Simulation summary

| Crystal | Symmetry | Case | Theory | Remark | Result | measured |
|---|---|---|---|---|---|---|
| orthorhombic InS | - | - | DD-RSH-CAM with spin-orbit coupling | - | computed Eg 1.94 eV | band gap = 2.11 eV (orthorhombic, single crystal, 10 K, optical absorption) |
| CuNbO3 | R-3 | - | HSE06 | - | computed direct gap Eg^dir 2.41 eV | CuNbO3 (C2/m): smallest direct gap = 2.09 eV (powder, diffuse reflectance) |
| ZnSnSbP | Cc | - | G₀W₀@r2SCAN (with r2SCAN's spin-orbit coupling added) | - | computed spin-orbit-corrected G0W0 minimum direct gap 0.83 eV; computed minimum direct gap minus fundamental gap from G0W0 with spin-orbit coupling 0.00 eV | - |
| Cu2Ga2Se3S | C2 | - | r2SCAN+rVV10 | - | lattice contribution to the thermal conductivity along a at 300 K (Boltzmann transport, r2SCAN functional) 7.72 W m-1 K-1; BTE-calculated b-direction phonon thermal conductivity κph at 300 K in r2SCAN 7.83 W m-1 K-1; κph ∥ c (300 K, BTE, r2SCAN) 7.18 W m-1 K-1; Λ50 at 300 K (phonon BTE, r2SCAN) 207.6 nm; average LTC at 300 K excluding isotope scattering, from r2SCAN Boltzmann transport calculations 7.76 W m-1 K-1; Γ_4ph/Γ_total of heat-carrying phonons at 300 K (r2SCAN, BTE) 12.8 % | - |
| AgZn2InTe4 | I-42m | - | HSE06 | - | lattice thermal conductivity along the a axis at 300 K from the Boltzmann transport equation with HSE06 4.30 W m-1 K-1; κ_lat along the b axis at 300 K from the phonon Boltzmann equation in HSE06 4.30 W m-1 K-1; lattice thermal conductivity along the c axis at 300 K (BTE, HSE06) 4.23 W m-1 K-1; cutoff MFP giving half of the total lattice thermal conductivity at 300 K by the BTE with the HSE06 hybrid functional 128.0 nm; mean phonon thermal conductivity κph at 300 K for isotopically pure material (Boltzmann transport, HSE06) 4.32 W m-1 K-1; four-phonon scattering fraction for heat-carrying phonons at 300 K (BTE, HSE06) 19.5 % | - |
| beta-Ag2MoO4 | - | temperature: 300 | PET-MAD, anharmonic (SCPH), on a structure that the potential relaxed and DFT didn't | - | lowest static phonon frequency in the supercell at 300 K (SCPH, machine-learned potential) 24 cm⁻¹; static ω of the softest cell-doubling phonon (T = 300 K, SCPH, ML potential) 24 cm⁻¹; anharmonicity measure σ including zero-point motion at 300 K from SCPH with a machine-learned potential 0.28; F_vib(300 K, SCPH, MLIP) -1.6 meV/atom; onset temperature of phonon stability (SCPH, ML potential) 0.0 K; σ^A (300 K, SCPH, MLIP, no zero-point motion) 0.29 | - |
| KNbS2 | P63/mmc | - | r2SCAN+rVV10 | - | magnetic moment 0.00 μB per atom | - |
| NiSeO4 | Cmcm | - | Boltzmann equation in r2SCAN | without scattering by spins | max/min LTC anisotropy at 300 K (DFT-r2SCAN + BTE) 1.41; lowest directional κL at 300 K (r2SCAN, phonon BTE) 9.69 W m-1 K-1; r2SCAN direction-averaged lattice thermal conductivity κL at 300 K 11.26 W m-1 K-1 | - |
| Cu2ZnSnSeS3 | Cm | - | r2SCAN | - | average volume per atom 20.6 Å^3/atom | - |
| CaZnSi | P63/mmc | - | r2SCAN | - | mass density 3.47 g/cc; energy above the lowest-energy combination of other phases 23 meV/atom; cohesive energy (E_coh) 3.25 eV/atom; electronic density of states at the Fermi level N(EF) 0.26 per eV per atom | - |
| Sc3VO6 | R-3 | - | r2SCAN+U | the magnetic order is undecided | maximum local magnetic moment 1.53 Bohr magnetons; saturation magnetic polarisation Js 0.00 T | - |
| SiAs4Te7 | P-3m1 | - | r2SCAN+D4 | - | formation energy per atom 0.05 eV/atom | - |
| VFe3Al2 | P-3m1 | - | r2SCAN | - | mass density 6.23 g/cc; energy above the lowest-energy combination of other phases 59 meV/atom; cohesive energy (E_coh) 4.51 eV/atom; electronic density of states at the Fermi level N(EF) 0.62 per eV per atom | - |
| MgCd2Te3 | Cc | temperature: 300, mass of: Cd, mass: 200.6 | Boltzmann equation in r2SCAN+rVV10, with Cd's mass set to 200.6 | - | four-phonon contribution to the total scattering rate of heat-carrying phonons at 300 K with one element's mass modified (BTE, r2SCAN) 21.0 %; phonon mean free path at 50% cumulative lattice thermal conductivity at 300 K (BTE, r2SCAN, one element's mass changed) 167.4 nm; BTE-calculated LTC along the a axis at 300 K using r2SCAN with one element assigned a different mass 2.42 W m-1 K-1; b-direction κph at 300 K from the Peierls–Boltzmann equation at the r²SCAN level, with one element assigned a different atomic mass 2.29 W m-1 K-1; lattice thermal conductivity along the c axis at 300 K (BTE, r2SCAN, one element's mass modified) 2.59 W m-1 K-1 | - |
| AgCuAl2S4 | I-4 | - | r2SCAN | - | mass density 3.72 g/cc; energy above the lowest-energy combination of other phases 15 meV/atom; cohesive energy (E_coh) 4.15 eV/atom | - |
| Y4SbSe3 | I4/mmm | - | PBEsol | - | computed Eg 0.00 eV | - |